Computed values

compound & space group & system & functional & remark & result & observed \\
\hline
AlSrO2F & Pna21 & - & r2SCAN & - & computed band-gap energy 4.60 eV & - \\
Sb2SiTe5 & C2/c & - & r2SCAN+rVV10 & - & net spin moment 0.00 μB per atom & - \\
SiS3 & P21/c & - & r2SCAN+rVV10 & - & computed Eg (direct) 2.68 eV & - \\
Rh2Si2Se & Pnma & - & r2SCAN+rVV10 & - & theoretical density 7.22 g/cc; energy above the convex hull of competing phases 165 meV/atom; energy of cohesion 5.38 eV/atom; DOS at the Fermi level 0.41 per eV per atom & - \\
GaP3N6 & Pna21 & - & r2SCAN+rVV10 & - & formation enthalpy -0.53 eV/atom & - \\
C28H2O10N28S4 & P-1 & gap: HSE06, wavelength: 589, thickness: 500 & r2SCAN with independent particles and HSE06's gap, where absorption reaches 1 per μm & 1.19 eV above the gap & photon energy at α = 1 × 10⁴ cm⁻¹ 2.86 eV & - \\
Bi2CaO4 & C2/m & - & r2SCAN+rVV10 & - & shear modulus of elasticity 32 GPa; elastic modulus 81 GPa & - \\
MoSrN2 & Pna21 & - & r2SCAN & - & mean atomic volume 17.0 Å3/atom & - \\
SrZr2As3 & P-3m1 & - & r2SCAN & - & net spin moment 0.00 μB per atom & - \\
Rh2Mg3Sb4 & R3 & - & r2SCAN+rVV10 & - & net spin moment 0.00 μB per atom & - \\
AgRuV2 & P4/mmm & - & r2SCAN & - & mean atomic volume 14.5 Å3/atom & - \\
ZnAgBSe3 & Cc & - & r2SCAN+rVV10 & - & theoretical density 5.76 g/cc; energy above the convex hull of competing phases 56 meV/atom; energy of cohesion 3.54 eV/atom & - \\
RuNbS4 & C2/m & - & r2SCAN+rVV10 & - & net spin moment 0.00 μB per atom & - \\
ReTaB & Pmma & - & revTPSS & - & mean atomic volume 12.3 Å3/atom & - \\
VRuAs & P-62m & - & PBEsol & - & bulk modulus 211 GPa & - \\
ordered Cd0.2Zn0.8Te & I-4m2 & - & r2SCAN & - & net spin moment 0.00 μB per atom & - \\
ZrV2S5 & P-1 & - & r2SCAN+rVV10 & the magnetic order is undecided & maximum magnetic moment on an individual atom 2.13 Bohr magnetons; μ0M 0.00 T; magnitude of the spin polarisation P at the Fermi energy 0.00 %; energy gain of the FM state over the most stable alternative spin configuration -14 meV per magnetic atom & - \\
Bi2PdHfO6 & P21/c & - & r2SCAN+rVV10 & - & mean atomic volume 13.7 Å3/atom & - \\
Sr3O2 & Cmcm & - & r2SCAN & - & mean atomic volume 25.8 Å3/atom & - \\
Fe2LaGe2 & I4/mmm & - & PBEsol & - & computed band-gap energy 0.00 eV & band gap = 0 eV (a metal, no gap) \\
Na6Cd2O8 & P-6m2 & (0001) facet & r2SCAN+rVV10 & - & ionisation energy 1.27 eV & - \\
Sc2Fe4O9 & R-3c & - & r2SCAN+U & - & bulk modulus 187 GPa & - \\
ZrNi3O5 & Cm & - & r2SCAN+U & - & theoretical density 6.01 g/cc; energy above the convex hull of competing phases 128 meV/atom & - \\
MgCN2 & Pnma & - & HSE06 & - & computed band-gap energy 5.73 eV & - \\
Lu2RuO6 & I41/acd & - & r2SCAN & - & mean atomic volume 12.1 Å3/atom & - \\
MoHfO4 & P2/c & - & r2SCAN+U & - & mean atomic volume 11.9 Å3/atom & - \\
NbMn2Si & Fm-3m & u: 8.4, j: 1.03, double counting: fixed, bands: r2scan, kelvin: 600 & r2SCAN+DMFT at 600 K with U = 8.4 eV, J = 1.03 eV and a fixed double counting & - & magnetic-ion share of the DMFT DOS at the gap edge where that share is smaller (0 if gapless or if a wide band sets the gap) 0.00 % & - \\
Al3BC3 & Pnma & - & r2SCAN & - & bulk modulus 159 GPa & Al3BC3 (phase not stated): bulk modulus = 123 GPa (ceramic) \\
CoCu2Se3 & P63/mmc & - & r2SCAN+rVV10 & - & mean atomic volume 17.8 Å3/atom & - \\
Cs3SrPtBi & Pmn21 & - & r2SCAN & - & mean atomic volume 43.7 Å3/atom & - \\
Al2GaCo & P63/mmc & - & r2SCAN & - & mean atomic volume 13.8 Å3/atom & - \\
Ti6MnGe & Pmna & - & r2SCAN & - & net spin moment 0.00 μB per atom & - \\